First-principles data

HSE06 run on Pd2BiSb (Pbcm) finished: calculated band gap including spin-orbit coupling = 0.00 eV
r2SCAN run on Ca3Pd8Pt (R-3m) finished: calculated band gap including spin-orbit coupling = 0.00 eV
HSE06 run on BaPd2Bi2 (P21/m) finished: calculated band gap including spin-orbit coupling = 0.00 eV
r2SCAN run on ScHfPd4 (C2/m) finished: calculated band gap including spin-orbit coupling = 0.00 eV
r2SCAN run on Ni3PtAl4 (P4/mmm) finished: calculated band gap including spin-orbit coupling = 0.00 eV
HSE06 run on La3InSe2 (Immm) finished: calculated band gap including spin-orbit coupling = 0.00 eV
HSE06 run on Ni2RhTe2 (P21/m) finished: calculated band gap including spin-orbit coupling = 0.00 eV
r2SCAN+rVV10 run on La2ScSb2 (P4/mbm) finished: calculated band gap including spin-orbit coupling = 0.00 eV
r2SCAN run on NbCoRhIr (Pmmm) finished: calculated band gap including spin-orbit coupling = 0.00 eV
HSE06 run on Cs4TlAg3F12 (Im-3m) finished: calculated band gap including spin-orbit coupling = 0.00 eV
r2SCAN+rVV10 run on CaYbAg2Bi2 (P3m1) finished: calculated band gap including spin-orbit coupling = 0.00 eV
r2SCAN run on Ca2AgAu2 (P4/mbm) finished: calculated band gap including spin-orbit coupling = 0.00 eV
r2SCAN run on BaMgAuSn2 (I-4m2) finished: calculated band gap including spin-orbit coupling = 0.00 eV
HSE06 run on Sr2Au9Bi (R-3m) finished: calculated band gap including spin-orbit coupling = 0.00 eV
HSE06 run on PdPt3In2Te6 (P-3m1) finished: calculated band gap including spin-orbit coupling = 0.00 eV
r2SCAN run on Sr3Au8Bi (R3m) finished: calculated band gap including spin-orbit coupling = 0.00 eV
r2SCAN+rVV10 run on FeTa2Se5 (Cmcm) finished: calculated band gap including spin-orbit coupling = 0.00 eV
r2SCAN+rVV10 run on CuGaTe2 (P3m1) finished: calculated band gap including spin-orbit coupling = 0.00 eV [measured: CuGaTe2 (chalcopyrite, I-42d): band gap = 1.23 eV]
HSE06 run on Ba5P5I3 (C2/m) finished: calculated band gap including spin-orbit coupling = 0.00 eV
r2SCAN run on Ti3AuC (Cmcm) finished: calculated band gap including spin-orbit coupling = 0.00 eV
r2SCAN run on Pu2C3 (I-43d) finished: calculated band gap including spin-orbit coupling = 0.00 eV [measured: band gap = 0 eV (a metal, no gap)]
r2SCAN+rVV10 run on La7Co2Bi3 (Cmmm) finished: calculated band gap including spin-orbit coupling = 0.00 eV
HSE06 run on Ag3Bi (Pmmn) finished: calculated band gap including spin-orbit coupling = 0.00 eV
r2SCAN run on CoAu6Zn12 (R-3m) finished: calculated band gap including spin-orbit coupling = 0.00 eV
r2SCAN run on EuCuSn2 (Cmcm) finished: calculated band gap including spin-orbit coupling = 0.00 eV
r2SCAN run on MgTi2MnIr2Ga2 (P-4m2) finished: calculated band gap including spin-orbit coupling = 0.00 eV
HSE06 run on Ca2LaCBi (P4/mmm) finished: calculated band gap including spin-orbit coupling = 0.00 eV
r2SCAN run on ZrNb3Ir6 (P21/m) finished: calculated band gap including spin-orbit coupling = 0.00 eV
r2SCAN+rVV10 run on LaPdSb (P63/mmc) finished: calculated band gap including spin-orbit coupling = 0.00 eV
r2SCAN+rVV10 run on Ca3Ag4Bi4 (Immm) finished: calculated band gap including spin-orbit coupling = 0.00 eV
r2SCAN run on LaAmO4 (R-3m) finished: calculated band gap including spin-orbit coupling = 0.00 eV
r2SCAN run on Hf2ZrC3 (Pnma) finished: calculated band gap including spin-orbit coupling = 0.00 eV